Simulation summary

Compound  Symmetry  System  Functional  Formation enthalpy [eV per atom]  experiment
CoSrO2F  P21/c  -  r2SCAN+U  -2.51  -
GaIr2Fe2Ti2Ge  P-4m2  -  r2SCAN  -0.56  -
NbTeF2  P-1  -  r2SCAN+rVV10  -2.21  -
V-Mn-Fe compound V3Mn2Fe  Cmmm  -  r2SCAN  -0.18  -
TeS2  P21/c  no spin  r2SCAN+rVV10  0.06  -
niobium ruthenium tungsten telluride (NbRuWTe6)  P-62c  -  r2SCAN+rVV10  -0.22  -
Rh2Sn6Ge  Pmmn  -  r2SCAN  -0.22  -
lanthanum bismuth oxide (LaBi3O6)  Cmcm  -  r2SCAN+rVV10  -1.97  -
strontium silver gallium selenide (SrAg3GaSe4)  Pnma  -  r2SCAN  -0.76  -
Ni2SeS  R-3m  -  r2SCAN+rVV10  -0.38  -
copper hafnium oxide (CuHf2O5)  P-6m2  -  r2SCAN  -2.73  -
La5Ni2As  Pna21  -  r2SCAN  -0.57  -
nickel manganese nitride (NiMnN2)  I-42d  -  PBEsol  -0.19  -
GeNb2O5  P-1  -  r2SCAN  -2.47  -
Bi2Fe2O5  Pna21  -  r2SCAN+U+rVV10  -1.34  -
barium titanium vanadium oxide (Ba2TiVO6)  I41/amd  -  r2SCAN  -3.18  -
nickel silicide (Ni4Si3)  Pmc21  -  r2SCAN  -0.48  -
KFeO2  Cc  -  r2SCAN  -1.75  KFeO2 (Pbca): formation enthalpy -691 kJ/mol (298 K, thermochemical tables)
VSb3S6  P21/m  -  r2SCAN+rVV10  -0.54  -
luzonite-type InGa3P4  P-43m  -  r2SCAN  -0.46  -
Sr2MoOS3  P4/mmm  -  r2SCAN  -1.80  -
Hf2B2Bi  P-6m2  -  r2SCAN  -0.58  -
scandium rhodium oxide (ScRh3O6)  Pc  -  r2SCAN  -1.61  -
calcium ferrate(IV) (CaFeO3)  P63/mmc  -  r2SCAN+U  -2.13  -